[rev-vdW-DF2] MoTe2 (space group P21/m), sheet, 2 layers: work function Φ = 4.70 eV [measured: MoTe2 (1T' (monoclinic), P21/m): work function = 4.5 eV (film, UPS)]
[HSEsol] TiCu₂Ag₆ (space group Immm) (remark: doubtful: it includes the strain energy of another functional's geometry): excess enthalpy over a mechanical mixture of I4/mmm TiCu₈ and I4/mmm TiAg₈ = 50.38 meV/atom